Task: estimate the r²SCAN+rVV10 result for α-ScO(OH) (space group Pnma).
Answer: surface energy weighted by Wulff facet area fractions 1.26 J/m2, Wulff area fraction of the main facet family 30 %, particle flatness (Wulff model) 1.2, Wulff shape elongation 1.03, Wulff crystal sphericity 0.93 and nanoparticle formation energy (size 5 nm) -2.763 eV/atom

Task: estimate the r2SCAN result for the orthorhombic BiV<sub>3</sub>O<sub>9</sub> (110) surface (space group No. 20).
Answer: γ<sub>surf</sub> 0.17 J/m2

Task: estimate the r²SCAN+rVV10 result for SnSi20As24 (space group C2/m).
Answer: ρ<sub>calc</sub> 3.99 g/cm3, cohesive energy 3.92 eV/atom and N(E<sub>F</sub>) 0.038 per eV per atom

Q: What does r²SCAN+U give for the monoclinic Ba<sub>2</sub>MnO<sub>3</sub> (10-1) surface (space group No. 15)?
A: The γ<sub>surf</sub> is 0.62 J/m2.

Q: What does r²SCAN+rVV10 give for CsBe5Hf6AsTe6 (space group P-62m)?
A: The volume is 25.8 A^3/atom.

Task: estimate the r2SCAN result for Y5ZrAl3Si6 (space group Cmmm).
Answer: average formation energy E<sub>f</sub> for a vacancy set 1.19 eV

Q: What does r2SCAN give for hexagonal Zr<sub>3</sub>TlC<sub>2</sub> (space group No. 194)?
A: The ρ<sub>calc</sub> is 8.31 g/cm3, the ΔE vs. competing phases is -15 meV per atom, the cohesive energy is 6.60 eV/atom and the N(E<sub>F</sub>) is 0.26 per eV per atom.

Task: estimate the r2SCAN result for Cr3Si-type Zr<sub>3</sub>Hg.
Answer: formation energy -0.22 eV/atom

Q: What does r²SCAN+rVV10 give for Cs2NaGdH6 (space group Fm-3m)?
A: The computed bandgap energy is 2.92 eV.

Task: estimate the r²SCAN+rVV10 result for the (01-12) surface of Rb2PrTe2Br (space group P-3m1) (against: GaAs) (remark: 4f levels left out).
Answer: semilocal ionisation potential IP = E<sub>vac</sub> − E<sub>V</sub> 4.57 eV and electron affinity (semilocal DFT) 2.77 eV

Q: What does DD-r²SCANH with spin-orbit coupling give for β-tellurium(VI) oxide?
A: The computed bandgap energy is 3.74 eV.
In experiments on TeO3 (R-3c), the band gap is 3.25 eV (VF3-type rhombohedral (phase I, beta-TeO3), powder).

Task: estimate the HSE06 result for Ba3TeS2 (space group P-3m1).
Answer: computed minimum direct band gap 2.64 eV and computed SOC-corrected band gap 2.04 eV

Task: estimate the r²SCAN+rVV10 result for tetragonal Bi<sub>2</sub>Be<sub>2</sub>SiO<sub>7</sub> (space group No. 113).
Answer: magnetic moment 0.00 Bohr magnetons per atom

Task: estimate the r2SCAN result for the (151) surface of Mn2Co3Ni (space group Cmmm).
Answer: γ<sub>surf</sub> 2.37 J/m2

Q: What does r²SCAN+D4 give for triclinic (C<sub>16</sub>H<sub>17</sub>ONTe)(C<sub>16</sub>H<sub>17</sub>O<sub>2</sub>N) (space group No. 1)?
A: The G-modulus is 3 GPa and the E-modulus is 8 GPa.

Q: What does r2SCAN give for the monoclinic Rh<sub>2</sub>BiSb (001) surface (space group No. 11) (remark: on (001), with the saddle 0.04 eV below the gas)?
A: The r2SCAN H<sub>2</sub>(g) dissociative chemisorption barrier is 0 eV.

Q: What does HSE06 give for tetragonal Cs<sub>2</sub>SrSnO<sub>4</sub> (space group No. 82)?
A: The formation energy is -1.84 eV/atom.

Task: estimate the r²SCAN+U+rVV10 result for CsCu5O3 (space group R-3m).
Answer: ρ<sub>calc</sub> 4.43 g/cm3 and ΔE vs. competing phases 91 meV per atom

Task: estimate the r2SCAN result for monoclinic Cu<sub>2</sub>ZnGe<sub>5</sub>P<sub>8</sub> (space group No. 5).
Answer: volume 19.3 A^3/atom

Q: What does r2SCAN give for the hexagonal BaPd<sub>2</sub>Sn (0001) surface (space group No. 194)?
A: The work function is 1.44 eV.

Q: What does r²SCAN+rVV10 give for rhombohedral Li<sub>8</sub>Cu<sub>6</sub>Te<sub>7</sub> (space group No. 146)?
A: The formation energy is -0.66 eV/atom.

Q: What does rev-vdW-DF2 give for monoclinic Y<sub>2</sub>C<sub>3</sub>I (space group No. 12)?
A: The formation energy is -0.62 eV/atom.

Q: What does r2SCAN give for monoclinic Mg<sub>8</sub>Rh<sub>4</sub>BeB<sub>23</sub> (space group No. 6)?
A: The magnetic moment is 0.00 Bohr magnetons per atom.

Q: What does r2SCAN give for In12Ga11Si2P23 (space group Pm)?
A: The formation energy is -0.37 eV/atom.

Task: estimate the r2SCAN result for tetragonal ScMg<sub>2</sub>Si<sub>2</sub> (space group No. 127).
Answer: compression modulus 74 GPa

Q: What does r2SCAN give for KGdCu8Mg2Si4Te4Se12 (space group Pm) (remark: the magnetic order is undecided)?
A: The magnetic moment is 0.22 Bohr magnetons per atom.

Q: What does r2SCAN give for NaSr3Be3(BO3)3F4 (space group R3m)?
A: The compression modulus is 83 GPa.

Task: estimate the r2SCAN result for orthorhombic Sc<sub>2</sub>Hf<sub>3</sub>Ge<sub>4</sub> (space group No. 62).
Answer: average formation energy E<sub>f</sub> for a vacancy set 2.03 eV

Q: What does r2SCAN give for AgGe23O47 (space group Pm)?
A: The ρ<sub>calc</sub> is 6.19 g/cm3, the ΔE vs. competing phases is 47 meV per atom and the cohesive energy is 4.90 eV/atom.

Task: estimate the r2SCAN result for MnPt2Cu (space group P4/mmm).
Answer: compression modulus 195 GPa

Q: What does r2SCAN give for the tetragonal LiMgMn<sub>2</sub>Te<sub>4</sub> (001) surface (space group No. 82)?
A: The γ<sub>surf</sub> is 0.26 J/m2.

Q: What does r2SCAN give for orthorhombic K<sub>2</sub>CoO<sub>3</sub> (space group No. 63)?
A: The largest atomic magnetic moment is 2.75 μ_B, the magnetization is 0.00 T and the energy by which FM order is favored over the best competing order is -389.7 meV per magnetic atom.